First-principles data

[optB88-vdW] Mo₂ReS₈V in #44, -1.2% biaxial strain in the (010) plane: orientationally averaged effective hole mass (harmonic average) = 0.952 m_e
[r2SCAN+rVV10] GeSSnTe in #6, +1.5% uniaxial strain along [010]: orientationally averaged effective hole mass (harmonic average) = 0.248 m_e, E(ε) − E(0) = 0.938 meV atom⁻¹, σ (uniaxial, tension positive) = 0.801 GPa
[B1WC] rhombohedral CuO₂Sc, +1.5% biaxial strain in the (0001) plane: computed minimum direct band gap = 3.678 eV [measured: unstrained CuO2Sc (3-layer polytype, R-3m): optical gap = 3.88 eV (powder, UV-vis absorption spectra)]
[PBEsol] GaVO4 in Cmcm: volume = 11.5 Å³ per atom